Computed values

ramsdellite MnO2 | LDA+U (remark: not the ground state) | maximum local spin moment 2.805 μ_B [experimental value: MnO2 (rutile, P42/mnm): ordered moment 2.34 μB (for Mn, neutron scattering)]
NiAs-type CrSb, collinear AFM, moments changing sign from one (0001) plane to the next | r2SCAN | maximum local spin moment 3.399 μ_B | ΔE vs. ferromagnetic start -74.19 meV per Cr atom [experimental value: CrSb (NiAs type, P63/mmc): ordered moment 2.8 μB (for Cr, neutron diffraction)]
Ir2MnCrB2 in Amm2, orthorhombic | PBE | maximum local spin moment 3.520 μ_B
Cd3CoS4 in Amm2 | PBE | maximum local spin moment 2.341 μ_B
CrKO2 in C2/m, monoclinic | RPBE | maximum local spin moment 2.665 μ_B
HfMn3Rb2F12 in R-3m, rhombohedral | r2SCAN | maximum local spin moment 4.620 μ_B
Ni9Ca5P7 in P-6, hexagonal | PBE | maximum local spin moment 0.000 μ_B
gaspéite (NiCO3), ε_biax = +1% in the (0001) plane | PBEsol | maximum local spin moment 1.525 μ_B [experimental value: NiCO3 (R-3c): ordered moment 1.9 μB (for Ni, at 4.5 K, by neutron diffraction, on a powder)]
AgNiPbO4 in Imma | PBE+U | maximum local spin moment 1.670 μ_B
GaFeO3 in R32, rhombohedral, at 4 GPa | r²SCAN+rVV10 | maximum local spin moment 3.749 μ_B [experimental value: GaFeO3 (Pna21) at ambient pressure: ordered moment 3.9 μB (for Fe, Fe1 site)]
Sn6CuV2Ti8 in P-31m, trigonal | PBE | maximum local spin moment 0.340 μ_B
BiMn2Li2O6 in C2/m, monoclinic | PBE+U | maximum local spin moment 3.830 μ_B
FeKTe2 in C2/c, monoclinic, ε_biax = -1.5% in the (010) plane | PBE+U | maximum local spin moment 3.487 μ_B
Nb2FeAlBa4O12 in Amm2, orthorhombic, under uniaxial strain of +3% in the [010] direction | PBEsol+U | maximum local spin moment 4.218 μ_B
CsKMnF6 in F-43m, on the lattice of CsRbMnF6 | PBE+U | maximum local spin moment 2.937 μ_B
CrCaSi2O7 in Cmcm, orthorhombic | PBE+U | maximum local spin moment 2.130 μ_B
Sr2SnRuO6 in C2/m | r2SCAN | maximum local spin moment 1.482 μ_B
Li3BiNi2O6 in C2/m | r2SCAN | maximum local spin moment 1.650 μ_B
tau-Ni21Ta2B6 | PBE | maximum local spin moment 0.000 μ_B
Gd2NClI2 in P-4m2, tetragonal | HSE06 | maximum local spin moment 6.983 μ_B
Ni2InSn in Pmm2 | PBE | maximum local spin moment 0.000 μ_B
Ga3Ni12V in P4/mmm, tetragonal | PBE | maximum local spin moment 0.260 μ_B
CaCoV2O7 in P21 | PBE+U | maximum local spin moment 2.910 μ_B
AgNd2LiP4 in P-4m2, tetragonal | PBE | maximum local spin moment 2.851 μ_B
TiMnIn2Te4 in I-42m, tetragonal | revPBE | maximum local spin moment 3.957 μ_B
NiPS3 in C2/m, monoclinic | MS2 | maximum local spin moment 1.421 μ_B [experimental value: ordered moment 1.05 μB (for Ni, by neutron diffraction)]
MnHfO3 in R3c | PBE | maximum local spin moment 4.369 μ_B
PbVB3O7 in Cmme | PBE+U | maximum local spin moment 1.910 μ_B
Cr2KO4 in Pnma, orthorhombic | PBE+U | maximum local spin moment 2.930 μ_B
V3SrBaO9 in Cc, monoclinic | PBE+U | maximum local spin moment 1.030 μ_B
ZnMnSb2O7 in C2, monoclinic, uniaxial [010] strain of +1.6%, laterally clamped | r2SCAN | maximum local spin moment 4.542 μ_B | strain energy 0.693 meV per atom | uniaxial tensile stress (negative in compression) 1.272 GPa
LiNi2BiO4 in C2/m | r2SCAN | maximum local spin moment 1.560 μ_B